Computed values

## NiPS (P21/c)
GGA-PBEsol results
V/N: 14 Å^3/atom
expt.: NiPS (P213): volume 14.16 Å³/atom (diffraction)

## Ni4Hf3Ge2Si2 (Immm)
GGA-PBEsol results
V/N: 14 Å^3/atom

## intermetallic Y2LuNi3In3 (Amm2)
MACE-MPA-0 (machine-learned potential) results
V/N: 20 Å^3/atom

## intermetallic MgPtPdAl (F-43m)
EAM (force field) results
V/N: 17 Å^3/atom